Simulation summary

Experimentally, unstrained KAg3Se2 (C2/m) has a volume of 23.98 Å³/atom (diffraction). Within PET-MAD-S 1.6 (machine-learned potential), KAg3Se2 in C2/m, monoclinic (ε_biax = +1.6% in the (010) plane) is found to have a volume of 24.8 Å³ per atom.

Within GFN1-xTB (tight binding), TiMoSe4 in P-6m2, hexagonal (+0.75% strain applied along the [0001] axis) (remark: doubtful: it relaxed to a cell whose proportions differ from the given one's by over 8%) is found to have a volume of 20.0 Å³ per atom.

Within LDA, Ta2SbVO10 in Pm (at 10 GPa) is found to have a volume of 11.0 Å³ per atom.

Within PBEsol, RbCuAlN2 in P-4m2, tetragonal (ε_biax = +1% in the (001) plane) is found to have a volume of 16.8 Å³ per atom.

When unstrained CoGa (Pm-3m) is measured, the volume is 11.92 Å³/atom (diffraction). B2 CoGa (-1.2% strain applied along the [110] axis) was studied in AM05, where its volume equals 11.5 Å³ per atom.

In experiments on unstrained WSe2 (P63/mmc), the volume is 20.15 Å³/atom (diffraction). Within r²SCAN+D3(BJ)-ATM, 2H-WSe2 in P63/mmc (-2.4% biaxial strain in the (0001) plane) is found to have a volume of 20.0 Å³ per atom.

Within MACE-MPA-0 (machine-learned potential), CsLiH2O2 in Pm, monoclinic is found to have a volume of 16.7 Å³ per atom.

Within rVV10, MgHfAs2 in I-42d, tetragonal is found to have a volume of 28.4 Å³ per atom.

Within SevenNet-l3i5+D3(BJ) (machine-learned potential), PZT 50/50 in P4mm, tetragonal (ε_biax = -1% in the (001) plane) is found to have a volume of 13.8 Å³ per atom.

Within vdW-DF-cx, TiHf2NbSi4 in Pmmm, orthorhombic is found to have a volume of 16.2 Å³ per atom.

Measurements on NbNi3 (I4/mmm) at ambient pressure find a volume of 12.14 Å³/atom (diffraction). Within PBEsol, NbNi3 in I4/mmm (at 6 GPa) is found to have a volume of 11.6 Å³ per atom.

Ge2As2Te5 in P-3m1, trigonal (ε_biax = -2.4% in the (0001) plane) was studied in rev-vdW-DF2, where its volume equals 27.0 Å³ per atom.

Experiment gives Se (P3121) a volume of 27.10 Å³/atom (diffraction). Within LDA, selenium in P3_121, trigonal is found to have a volume of 22.9 Å³ per atom.

Within PBE, HfGeSi2O8 in I-4m2, tetragonal is found to have a volume of 10.5 Å³ per atom.

HfTiN in Cmmm, orthorhombic (-0.5% strain applied along the [100] axis) was studied in optB88-vdW, where its volume equals 13.8 Å³ per atom.

Within PBE, Cs6Se2ICl in P-6m2, hexagonal is found to have a volume of 58.5 Å³ per atom.

K2LuAuI6 in Fm-3m, cubic was studied in PBEsol, where its volume equals 40.2 Å³ per atom.

Experiment gives unstrained BeO (P63mc) a volume of 6.90 Å³/atom (diffraction). Within PBE, wurtzite beryllium oxide (+2% strain applied along the [11-20] axis) is found to have a volume of 7.1 Å³ per atom.

ThCo2Sn2 in P4/nmm, tetragonal (FM) was studied in PBEsol, where its volume equals 19.0 Å³ per atom.

Ag2InSbO5 in P4mm, tetragonal was studied in r²SCAN, where its volume equals 14.4 Å³ per atom.

Within r²SCAN+rVV10, Zr2S3Se in P3m1 is found to have a volume of 23.5 Å³ per atom.

Within r²SCAN, Mg3CTe in Pm-3m, cubic (ε_biax = -1.2% in the (001) plane) is found to have a volume of 17.5 Å³ per atom.

In the lab, BaFeO3 (R3m) shows a volume of 13.08 Å³/atom (293 K, diffraction). cubic BaFeO3 in Pm-3m, cubic was studied in MACE-MPA-0 (machine-learned potential), where its volume equals 13.1 Å³ per atom.

Within PBEsol, Sn2TiSiO8 in Cmm2, orthorhombic is found to have a volume of 10.6 Å³ per atom.

Within MACE-MPA-0 (machine-learned potential), Ru4GeSi3 in R3, rhombohedral (+4.5% strain applied along the [0001] axis) is found to have a volume of 14.0 Å³ per atom.

Within PBE, Ta2Mo in Fmmm is found to have a volume of 17.4 Å³ per atom.

Within PBEsol, W10GeSi5 in Fmm2 (+2.4% uniaxial strain along [010]) is found to have a volume of 14.5 Å³ per atom.

Within r²SCAN, TaTi2IrO8 in Pmmm is found to have a volume of 10.9 Å³ per atom.

In experiments on unstrained Si2N2O (Cmc21), the volume is 11.82 Å³/atom (diffraction). sinoite (disilicon dinitride oxide) (ε_biax = +1% in the (100) plane) was studied in PBE+D3(BJ), where its volume equals 12.0 Å³ per atom.

Within PET-OMat-S (machine-learned potential), Al2NP in R3m, rhombohedral (-0.8% strain applied along the [1-100] axis) is found to have a volume of 15.1 Å³ per atom.

Mn3FePd3Ni in Imm2, orthorhombic (+3% strain applied along the [100] axis) was studied in PET-OMat-S (machine-learned potential) (remark: not the ground state), where its volume equals 14.3 Å³ per atom.

LaIn3 in Pm-3m, cubic was studied in PBE, where its volume equals 27.4 Å³ per atom.